Calculated properties

Cs3Gd(PO4)2 (P21) by r²SCAN => volume 19.5 Å³/atom [measured: volume = 19.30 Å³/atom (296 K, diffraction)]
Ca<sub>2</sub>ScF<sub>7</sub> (P2<sub>1</sub>/c, #14) by r²SCAN => volume 12.1 Å³/atom
Y<sub>2</sub>Al (Pnma, #62) by r²SCAN => volume 26.7 Å³/atom
Sr<sub>2</sub>Pd<sub>6</sub>ZnAs (C2/m, #12) by r²SCAN => volume 20.8 Å³/atom
SrYAg<sub>10</sub> (Pmmm, #47) by r²SCAN => volume 20.9 Å³/atom
NiSeO<sub>2</sub> (P1, #1) by r2SCAN+U => volume 14.4 Å³/atom
LiSr<sub>2</sub>Pt<sub>4</sub>Si<sub>3</sub> (P-4m2, #115) by r²SCAN => volume 18.3 Å³/atom
K<sub>2</sub>HfSeS<sub>2</sub> (Cmcm, #63) by r2SCAN+rVV10 => volume 28.8 Å³/atom
TlRuOsO<sub>6</sub> (Ima2, #46) by r²SCAN => volume 14.3 Å³/atom
Pb<sub>2</sub>TeO<sub>6</sub> (P-31c, #163) by r²SCAN => volume 15.4 Å³/atom
MgMn<sub>2</sub>(PO<sub>4</sub>)<sub>2</sub>F<sub>2</sub> (P1, #1) by r2SCAN+U => volume 11.8 Å³/atom
Sr<sub>5</sub>In (C2/m, #12) by r²SCAN => volume 48.6 Å³/atom